| compound | symmetry | case | method | remark | result | expt. |
|---|---|---|---|---|---|---|
| ordered NaBr₀.₇₅Cl₀.₂₅ | Pm3̄m | - | GW (G0W0@PBEsol) | - | calculated lowest direct band-gap energy E_dir 6.934 eV | - |
| InCl₃ (indium trichloride) | - | 2D form | DFT (PBEsol) | - | ionization potential (IP) 8.14 eV | - |
| fcc palladium | - | - | DFT-LDA | - | single-crystal elastic constant C44 85.88 GPa; Hill-averaged Poisson ratio 0.388; vL (polycrystal) 4.973 km/s; transverse acoustic velocity vT in polycrystalline form 2.130 km/s; elastic-constant Debye temperature TD 296.9 K | C44 = 71.2 GPa (fcc, 0 K), Poisson's ratio = 0.39 (296 K, annealed), longitudinal speed of sound = 4540 m/s, or 4.54 km/s (fcc, 293 K), transverse speed of sound = 1900 m/s, or 1.9 km/s (fcc), Debye temperature = 283 K (calorimetric, low-temperature specific heat) |
| Hf2ZrS6 | P-3m1 | - | PBE+D3(BJ) | - | calculated lowest direct band-gap energy E_dir 1.436 eV | - |
| MgZr₄GeC₂ | P6̄m2 | - | r2SCAN+rVV10 | - | density of states within about 0.2 eV of the Fermi energy 0.508 states/eV per atom | - |
| Ir₃TiO₈ | P2/m | - | vdW-DF2 | - | density of states within about 0.4 eV of the Fermi energy 0.455 states/eV per atom | - |
| Mn₂OTe | P3m1 | - | MACE-MPA-0 (machine-learned potential) | doubtful: it relaxed to a cell whose proportions differ from the given one's by over 8% | single-crystal elastic constant C44 6.30 GPa; Hill-averaged Poisson ratio 0.392; vL (polycrystal) 3.644 km/s; transverse acoustic velocity vT in polycrystalline form 1.536 km/s; elastic-constant Debye temperature TD 185.9 K | - |
| WAsO₅ | Pnma | - | DFT (PBEsol) | - | average volume per atom 15.3 Å3/atom | - |
| CaPbSn2O6 | P4/mmm | - | HSE06 hybrid DFT | - | calculated lowest direct band-gap energy E_dir 3.841 eV | - |
| SnCdO₂ | P4/nmm | under an applied pressure of 1 GPa | DFT-LDA | - | conduction-band effective mass 0.47 mₑ | - |
| Zn₅AuAgMg₅ | Pm | (010)-plane biaxial strain: -1.5%, cell clamped out of plane | DFT (PBE) | doubtful: the average over energy may be far from the value at the Fermi level itself, and can even change the other way | density of states within about 0.4 eV of the Fermi energy 0.323 states/eV per atom | - |
| elpasolite caesium silver indium chloride | - | under an applied pressure of 0.5 GPa | revPBE | - | average volume per atom 31.4 Å3/atom | Cs2AgInCl6 (Fm-3m) at ambient pressure: volume = 28.68 Å³/atom (213 K, diffraction) |
| chalcopyrite cadmium tin diarsenide | - | - | PBE+D3(BJ) | - | heat of formation -0.07 eV per atom | formation enthalpy = -60.7 kJ/mol |
| Cs2TiCl6 | Fm-3m | at 6 GPa | r2SCAN meta-GGA | - | conduction-band effective mass 1.98 mₑ | - |
| AlBN2 | Pmm2 | - | rev-vdW-DF2 | - | length of lattice vector a 5.595 angstrom; b 5.720 angstrom; c-axis length 4.931 angstrom; density ρ 2.770 g cm⁻³; average nearest-neighbor distance ⟨dNN⟩ 1.572 angstrom | - |
| Pb2TiSnO6 | P4mm | -3.6% uniaxial strain along [001] | DFT (PBE) | - | conduction-band effective mass 0.45 mₑ | - |
| ZrTi₂WN₄ | P2/m | - | PET-OMat-S (machine-learned potential) | without LO-TO splitting | highest optical phonon frequency at Γ 556 1/cm | - |
| Cd₈Ni₃Ir₃ | C2/m | - | DFT (PBE) | - | heat of formation 0.14 eV per atom | - |
| BN | P-6m2 | -3% biaxial strain in the (0001) plane | rev-vdW-DF2 | - | strain-induced change in total energy 59.02 meV atom⁻¹; mean in-plane stress (negative in compression) -37.95 GPa | - |
| NiCo₂Ir | P4/mmm | - | r2SCAN meta-GGA | not the ground state; doubtful: it includes the strain energy of another functional's geometry | heat of formation 0.08 eV per atom | - |
| MoS₂ (molybdenum(IV) sulfide) | - | 2D form, isotropic in-plane strain of -1.2% | DFT (PBE) | without LO-TO splitting | highest optical phonon frequency at Γ 464 1/cm | - |
| Sn₆CuAg₅ | P3̄m1 | biaxial ε∥ = -1.5%, (0001) plane | PBE+D3(BJ) | - | density of states within about 0.4 eV of the Fermi energy 0.352 states/eV per atom; mean in-plane stress (negative in compression) -2.131 GPa | - |
| ordered Hf₀.₂₅Zr₀.₅Ti₀.₂₅O₂ | C222 | - | PET-OMat-S (machine-learned potential) | - | average volume per atom 13.8 Å3/atom | - |
| SnZrC₂ | P4̄m2 | - | HSE06@PBE | - | calculated band-gap energy 1.26 eV | - |
| Fe₂Hf₄B | Fd3̄m | - | DFT (PBE) | - | heat of formation -0.20 eV per atom | - |
| Al₁₀FeTa | P312 | - | DFT-LDA | - | average volume per atom 14.6 Å3/atom | - |
| Al₂Ga₃InN₆ | P4̄m2 | (001)-plane biaxial strain: +3%, cell clamped out of plane | HSE06@PBE | - | calculated band-gap energy 2.17 eV | - |
| Sn3SiC4 | P-43m | - | HSE06@PBE | - | calculated band-gap energy 2.40 eV | - |
| Au₃Li | I4/mmm | biaxial ε∥ = +1.5%, (001) plane | DFT (PBE) | - | average volume per atom 17.0 Å3/atom | unstrained Au3Li (Pm-3m): volume = 15.68 Å³/atom (diffraction) |
| Pt₂TiSe₆ | P3̄m1 | +1.2% strain applied along the [11̄00] axis | PBE+D3(BJ) | - | average transverse strain -0.396 % | - |
| NbWS2Se2 | P3m1 | +3% biaxial strain in the (0001) plane | r2SCAN meta-GGA | - | density of states within about 0.2 eV of the Fermi energy 0.482 states/eV per atom | - |
| MgSiPAs | R3m | biaxial ε∥ = -1.5%, (0001) plane | PET-MAD-S 1.6 (machine-learned potential) | - | strain-induced change in total energy 3.345 meV atom⁻¹; mean in-plane stress (negative in compression) -1.629 GPa | - |